Simulation summary

At the DFT-r2SCAN level, Zr4N5 (I4/m) (+1.6% biaxial strain in the (001) plane) shows a volume of 13.3 Å³/atom.
At the DFT-HSE06 level, Li2PbGeS3Se (Cmm2) (Cm order with 44% unlike pairs) shows a volume of 22.0 Å³/atom.
At the DFT-PBEsol level, CaZr4N5 (I4/m) shows a density of states within about 0.2 eV of the Fermi level of 0.257 states/eV per atom.
According to optB88-vdW, Rb2TeCl4Br2 (I4/mmm) (on the lattice of Cs2TeCl4Br2) has a hole mass (harmonic mean over directions) of 1.426 m_e.
At the MACE-MPA-0 (machine-learned potential) level, Fe5Pt4Co (Pmmm) shows a bulk modulus of 198 GPa.
At the HSE06@PBE level, K2SnF6 (Fm-3m) (on the lattice of Tl2SnF6) shows a calculated band gap of 7.83 eV.
At the DFT-r2SCAN level, Mn2CoGa3 (P4/mmm) shows a density of 8.068 g/cm³, a mean distance to the nearest neighbour of 2.562 Å, a lattice constant a of 2.740 Å, a lattice constant c of 10.36 Å and a mean distance from the Co site to its 12 nearest neighbours of 2.557 Å.
At the MACE-MPA-0 (machine-learned potential) level, Co2NiAgAl4 (Pmm2) shows an energy of formation of -0.41 eV/atom.
According to DFT-HSE06, MgTaAu6 (P4/mmm) (+2.4% biaxial strain in the (100) plane, other dimensions held) has a density of states within about 0.2 eV of the Fermi level of 0.428 states/eV per atom, an energy relative to the unstrained cell of 15.72 meV/atom and a mean in-plane stress, positive in tension of 5.487 GPa.
According to r2SCAN+D3(BJ), CaSn2Zn3O6 (P4mm) has a lattice constant a of 3.897 Å, a lattice constant c of 12.33 Å, a density of 5.052 g/cm³ and a mean distance to the nearest neighbour of 2.084 Å.
At the DFT-HSE06 level, Al7As4Sb3 (R3) shows a volume of 25.4 Å³/atom.
At the SevenNet-0 (machine-learned potential) level, CaGd3Se4 (Cmmm) (remark: not the ground state) shows a shear modulus (Hill average) of 22.07 GPa, a Young's modulus (Hill average) of 59.71 GPa, a Poisson's ratio (Hill average) of 0.353, a longitudinal speed of sound in a polycrystal of 3.772 km/s, a transverse speed of sound in a polycrystal of 1.800 km/s and an elastic Debye temperature of 205.5 K.
According to HISS, Ta2Ag9Ni (P4/mmm) (on the lattice of Ta2Pt9Ni) has a density of states within about 0.4 eV of the Fermi level of 0.360 states/eV per atom and a spin polarisation near the Fermi level of -15.57 %.
According to r2SCAN+D3(BJ), BiSe2 (bismuth diselenide) (C2/m) (-3.6% uniaxial strain along [010]) has a hole mass (harmonic mean over directions) of 0.251 m_e, an energy relative to the unstrained cell of 7.167 meV/atom and a uniaxial stress, positive in tension of -2.307 GPa.
According to r2SCAN+D3(BJ), C28H14Cl2N4 (P-1) (+2.25% biaxial strain in the (001) plane) has a lattice constant a of 7.371 Å, a lattice constant b of 8.175 Å, a lattice constant c of 9.718 Å, a density of 1.516 g/cm³, a mean distance to the nearest neighbour of 1.201 Å and a shortest distance from N to its first shell of neighbours of 1.170 Å.
According to DFT-PBEsol, Li2CdSi (Fm-3m) has a lowest optical phonon at the zone centre (negative if imaginary) of 126.4 cm⁻¹.
At the MACE-MPA-0 (machine-learned potential) level, PrPtPdIn (P63mc) shows a bulk modulus of 91 GPa.
According to DFT-HSE06, orthorhombic strontium molybdate(IV) (+1.6% biaxial strain in the (001) plane) has a volume of 12.5 Å³/atom.
At the DFT-PBEsol level, Rb4HfTe4 (I-42m) shows a mean electron mass of 0.67 m_e.
At the DFT-r2SCAN level, CaYSe2 (R-3m) (+1.5% biaxial strain in the (0001) plane) shows a strain normal to the (0001) plane of -1.305 %.
At the DFT-PBEsol level, BeNa2SiTeSe3 (P1) (remark: doubtful) shows a mean electron mass of 0.98 m_e.
At the DFT-r2SCAN level, In2VF6 (C2/m) (spins alternating (110) planes) shows a net moment of 0.00 μB/atom.
At the PBEsol+DMFT level, Ti6O (P-31m) shows a largest lasting moment of a d shell in the paramagnet of 0.110 μB, a largest instantaneous moment of a d shell of 1.649 μB and a mass enhancement of the quasiparticles of 1.247.
At the MS-PBEl level, U2Pd2Sn (P4/mbm) shows a density of states within about 0.2 eV of the Fermi level of 2.503 states/eV per atom, a spin polarisation near the Fermi level of 73.48 % and a largest spin moment on one atom of 2.072 μB. In the lab, it shows an ordered moment of 2 μB (for U, give or take 0.1, at 10 K, by neutron diffraction).
At the DFT-HSE06 level, La3Au3Bi4 (I-43d) (at 2 GPa) shows a calculated smallest direct gap of 0.837 eV.
According to vdW-DF2, Pd2Ni (P-3m1) has a volume of 15.6 Å³/atom.
At the TPSS level, L12 VPd3 (+1.5% uniaxial strain along [001]) shows a volume of 14.5 Å³/atom. When unstrained VPd3 (I4/mmm) is measured, the volume is 14.34 Å³/atom (diffraction).
According to DFT-PBEsol, Pd6AuAg (P4/mmm) (on the lattice of Pd6AuCu) has a shear modulus (Hill average) of 69.78 GPa, a Young's modulus (Hill average) of 190.4 GPa, an elastic constant C11 of 287.6 GPa, an elastic constant C12 of 203.5 GPa, an elastic constant C13 of 209.3 GPa and an elastic constant C33 of 286.3 GPa.
According to MACE-MPA-0 (machine-learned potential), Ir4AuSn5 (P4/mmm) has a volume of 18.9 Å³/atom.
According to r2SCAN+rVV10, Sn2H2Cl4 (P21/c) (-1% biaxial strain in the (001) plane) has a lattice constant a of 7.459 Å, a lattice constant b of 6.120 Å, a lattice constant c of 8.950 Å, a density of 3.235 g/cm³, a mean distance to the nearest neighbour of 2.022 Å and a shortest distance from Cl to its first shell of neighbours of 2.335 Å.
According to DFT-r2SCAN, Co5Cu4Ge2Sb (P3m1) (remark: doubtful: it includes the strain energy of another functional's geometry) has an energy of formation of 0.15 eV/atom.
According to GW (G0W0 from r2SCAN), LiTaRuSi (F-43m) has a calculated band gap of 0.76 eV.